Calculated properties

We ran r2SCAN+U on ZnFeBTe4O12 (space group No. 24) and found that its maximum local magnetic moment is 3.77 μ_B, its magnetic polarization J is 0.00 T and its energy by which FM order is favored over the best competing order is -6.1 meV per magnetic atom.
When Ba5Rh5Sn (space group No. 187) is calculated with r²SCAN, the ρ is 6.85 g cm⁻³, the cohesive energy per atom is 3.93 eV per atom and the Fermi-level density of states is 0.94 per eV per atom.
We ran r2SCAN+rVV10 on Fe2(NH3)2O3 (space group No. 2) and found that its ρ is 2.54 g cm⁻³, its ΔE vs. competing phases is 85 meV/atom and its cohesive energy per atom is 4.04 eV per atom.
When GdC4 (space group C2/m) is calculated with r²SCAN, the Fermi-level density of states is 0.273 per eV per atom.
We ran r²SCAN on LiGaSi2O6 (space group No. 41) and found that its atomic volume is 13.0 A^3/atom. Measurements on LiGaSi2O6 (P21/c) find a volume of 10.03 Å³/atom (100 K, diffraction).
We ran optB86b-vdW on BiHg3O4I (space group No. 146) and found that its ρ is 7.01 g cm⁻³ and its ΔE vs. competing phases is 196 meV/atom.
We ran GGA-PBE on VP2O7 (space group No. 40) and found that its ρ is 3.58 g cm⁻³, its ΔE vs. competing phases is 253 meV/atom and its cohesive energy per atom is 5.37 eV per atom.
When Na5Ti3O8 (space group No. 22) is calculated with r²SCAN, the atomic volume is 10.7 A^3/atom.
When Ag2RuNbO6 (space group No. 5) is calculated with r²SCAN, the total magnetic moment per atom is 0.00 Bohr magnetons per atom.
We ran r2SCAN+U on U(PO4)Cl (space group Cmcm) and found that its ρ is 5.62 g cm⁻³.
When VOsIrZn (space group F-43m) is calculated with GGA-PBE, the modulus of rigidity is 114 GPa and the elastic modulus (E) is 298 GPa.
We ran r2SCAN+rVV10 on GaSi2Se (space group No. 164) and found that its total magnetic moment per atom is 0.00 Bohr magnetons per atom.
We ran rev-vdW-DF2 on TlBiTeI2 (space group No. 11) and found that its atomic volume is 40.4 A^3/atom.
When MgScAlO4 (space group No. 160) is calculated with r²SCAN, the total magnetic moment per atom is 0.00 Bohr magnetons per atom.
When MgPd(CN)2 (space group R-3m) is calculated with r²SCAN, the E_f is -0.17 eV per atom.
We ran r2SCAN+rVV10 on Cu(IO3)3 (space group No. 173) and found that its computed lowest direct bandgap is 1.19 eV.
When MgFeF6 (space group P21/c) is calculated with r2SCAN+U, the atomic volume is 12.3 A^3/atom.
When Si2O3Br2 (space group No. 5) is calculated with rev-vdW-DF2, the ρ is 2.62 g cm⁻³.
When Y4Ir7Si6 (space group No. 229) is calculated with GGA-PBE, the ρ is 10.91 g cm⁻³, the cohesive energy per atom is 6.63 eV per atom and the Fermi-level density of states is 0.43 per eV per atom.
We ran a test of r2SCAN+U+rVV10's magnetic order (no splitting calculated) on VBr2 (space group Fd-3m) and found that its mean altermagnetic spin-splitting energy calculated with the HSE06 hybrid functional is 0.000 eV.
When Li7V2O2Cl9 (space group Immm) is calculated with r2SCAN+U+rVV10, the total magnetic moment per atom is 0.00 Bohr magnetons per atom.
When CaNi4Si2 (space group No. 136) is calculated with r²SCAN, the E_f is -0.51 eV per atom.
When Ba2SbH (space group R-3m) is calculated with GGA-PBE, the E_f is -0.71 eV per atom.
We ran r²SCAN on RbAgHfF6 (space group No. 63) and found that its E_f is -3.21 eV per atom.
When Na2ZnF4 (space group No. 227) is calculated with r²SCAN, the atomic volume is 13.0 A^3/atom.
We ran r²SCAN on NiCoMnSe3 (space group Cc) and found that its E_f is -0.47 eV per atom.
When UHTe (space group No. 129) is calculated with GGA-PBE, the total magnetic moment per atom is 0.99 Bohr magnetons per atom.
When Ca2Ni3Ge2Si2 (space group No. 115) is calculated with r²SCAN, the E_f is -0.54 eV per atom.
When ordered Zr0.5Ti0.5Co (space group No. 225) is calculated with r²SCAN, the maximum local magnetic moment is 1.47 μ_B, the magnetic polarization J is 0.36 T and the magnitude of the spin polarization at the Fermi level is 54 %.
We ran HSEsol on CsNaCdTe2 (space group No. 119) and found that its E_f is -0.94 eV per atom.
We ran r2SCANh on LiBeB3N4 (space group No. 6) and found that its computed lowest direct bandgap is 5.16 eV, its ρ is 1.97 g cm⁻³ and its ΔE vs. competing phases is 30 meV/atom.
We ran HSE on Sr2NbMoO6 (space group No. 14) and found that its total magnetic moment per atom is 0.00 Bohr magnetons per atom.